| formula | symmetry | system | theory | remark | result | expt. |
|---|---|---|---|---|---|---|
| V₂MgO₆ | C2/m, no. 12 | - | PBEsol | doubtful: the cells may differ in a second way, such as a distortion that only some of them made, so their differences needn't come from the stated change | average κL at 300 K 3.010 W/m-K; mean phonon thermal conductivity κph at 300 K, excluding phonon-isotope scattering 3.016 W/m-K | - |
| AsTeCl | P6₃mc, no. 186 | - | rev-vdW-DF2 | doubtful | average κL at 300 K 3.151 W/m-K; phonon thermal conductivity κph in the plane normal to c at 300 K 4.239 W/m-K; mean phonon thermal conductivity κph at 300 K, excluding phonon-isotope scattering 3.184 W/m-K | - |
| zincblende BeO | - | +1.5% biaxial strain parallel to (001) | PET-OMat-S (machine-learned potential) | - | average κL at 300 K 325.6 W/m-K; phonon thermal conductivity κph in the plane normal to c at 300 K 327.4 W/m-K; lattice thermal conductivity in the c direction at 300 K 322.0 W/m-K; mean phonon thermal conductivity κph at 300 K, excluding phonon-isotope scattering 333.5 W/m-K | unstrained BeO (P63mc): thermal conductivity = 209 W/(m K) (311 K), thermal conductivity = 272 W/(m K) (ceramic, 300 K, 2% porosity); unstrained BeO (bromellite, P63mc): thermal conductivity = 370 W/(m K) (in the basal plane) |
| zincblende ZnS | F4̄3m, no. 216 | - | PBEsol | doubtful | average κL at 300 K 41.23 W/m-K | thermal conductivity = 26.5 W/(m K) (zincblende, 273 K) |
| Ga₄PN₃ | P6₃mc, no. 186 | - | PET-MAD-S 1.6 (machine-learned potential) | - | average κL at 300 K 51.84 W/m-K; phonon thermal conductivity κph in the plane normal to c at 300 K 46.21 W/m-K; lattice thermal conductivity in the c direction at 300 K 63.08 W/m-K; mean phonon thermal conductivity κph at 300 K, excluding phonon-isotope scattering 54.22 W/m-K | - |
| 2H-SnS₂ | - | -2% [11̄00] uniaxial strain | PET-OMAD-S+D3(BJ) (machine-learned potential) | - | average κL at 300 K 10.55 W/m-K; phonon thermal conductivity κph in the plane normal to c at 300 K 14.40 W/m-K; lattice thermal conductivity in the c direction at 300 K 2.860 W/m-K; mean phonon thermal conductivity κph at 300 K, excluding phonon-isotope scattering 10.85 W/m-K | SnS2 (P-3m1): thermal conductivity = 3.45 W/(m K) (nanostructure, 16 nm, in the basal plane, 295 K, microfabricated thermoelectric measurement platform) |